Calculated properties

- monoclinic LiLa(CO$_{3}$)$_{2}$ (C2/c, no. 15): r2SCAN electronic permittivity 3.02, ionic permittivity 6.31, refractive index 1.74, birefringence 0.155, reflectance below the gap 0.073, electronic polarisability 10.9 Å³ per formula unit
- Sr2Al2O5 (Ima2): r2SCAN electronic permittivity 3.29, ionic permittivity 11.3, refractive index 1.81, birefringence 0.022, reflectance below the gap 0.084, electronic polarisability 11.6 Å³ per formula unit
- NaFe2(HPO4)(PO4) (P-1): r2SCAN+U and HSE06 electronic permittivity 2.49, ionic permittivity 4.14, refractive index 1.58, birefringence 0.051, reflectance below the gap 0.050, electronic polarisability 14.6 Å³ per formula unit
- calcite CaCO$_{3}$: r2SCAN electronic permittivity 2.63, ionic permittivity 5.83, refractive index 1.62, birefringence 0.171, reflectance below the gap 0.056, electronic polarisability 5.14 Å³ per formula unit; vs experimental value: electronic permittivity 2.17 (along c, infrared reflectance), refractive index 1.58 (powder, average over orientations), size of the birefringence 0.172 (calcite, at 589 nm)
- Zn3BeSe4 (P-43m): HSE06 electronic permittivity 5.92, refractive index 2.43, birefringence 0.000, reflectance below the gap 0.174, electronic polarisability 25.2 Å³ per formula unit
- monoclinic HgCN$_{2}$ (P2$_{1}$/c, no. 14): HSE06 electronic permittivity 4.24, refractive index 2.06, birefringence 0.676, reflectance below the gap 0.120, electronic polarisability 7.44 Å³ per formula unit
- monoclinic TiNb$_{2}$O$_{7}$ (Cm, no. 8): HSE06 electronic permittivity 4.71, refractive index 2.17, birefringence 0.084, reflectance below the gap 0.136, electronic polarisability 17.7 Å³ per formula unit; vs experimental value: TiNb2O7 (alloy, C2/m): refractive index 2.37 (at 589 nm, spectroscopic ellipsometry)
- rhombohedral CoAlO$_{3}$ (R$\bar{3}$, no. 148): HSE06 electronic permittivity 4.63, refractive index 2.15, birefringence 0.052, reflectance below the gap 0.134, electronic polarisability 5.58 Å³ per formula unit
- trigonal Tl$_{6}$Si$_{2}$O$_{7}$ (P$\bar{3}$, no. 147): r2SCAN electronic permittivity 4.42, ionic permittivity 7.44, refractive index 2.10, birefringence 0.008, reflectance below the gap 0.126, electronic polarisability 41.3 Å³ per formula unit
- cubic Cu$_{3}$B$_{7}$O$_{13}$Cl (F$\bar{4}$3c, no. 219): HSE06 electronic permittivity 3.28, refractive index 1.81, birefringence 0.000, reflectance below the gap 0.083, electronic polarisability 21.9 Å³ per formula unit
- rhombohedral AuRhS$_{2}$ (R$\bar{3}$m, no. 166): r2SCAN electronic permittivity 12.4, ionic permittivity 0.38, refractive index 3.52, birefringence 0.217, reflectance below the gap 0.311, electronic polarisability 14.3 Å³ per formula unit
- monoclinic Ti(PO$_{4}$)F (C2/c, no. 15): r2SCAN electronic permittivity 3.77, ionic permittivity 12.6, refractive index 1.94, birefringence 0.203, reflectance below the gap 0.103, electronic polarisability 9.61 Å³ per formula unit
- tetragonal Ag$_{4}$TiSe$_{4}$ (I$\bar{4}$2m, no. 121): HSE06 electronic permittivity 7.03, refractive index 2.65, birefringence 0.060, reflectance below the gap 0.205, electronic polarisability 34.8 Å³ per formula unit
- KNaLaTaO5 (P4/nmm): HSE06 electronic permittivity 3.15, refractive index 1.77, birefringence 0.049, reflectance below the gap 0.078, electronic polarisability 13.9 Å³ per formula unit
- orthorhombic MgZnRhO$_{4}$ (Imma, no. 74): PBEsol+U electronic permittivity 7.66, ionic permittivity 5.56, refractive index 2.77, birefringence 0.538, reflectance below the gap 0.220, electronic polarisability 12.3 Å³ per formula unit
- GdTaO4 (I41/a): r2SCAN and HSE06 electronic permittivity 4.04, ionic permittivity 13.8, refractive index 2.01, birefringence 0.042, reflectance below the gap 0.113, electronic polarisability 9.21 Å³ per formula unit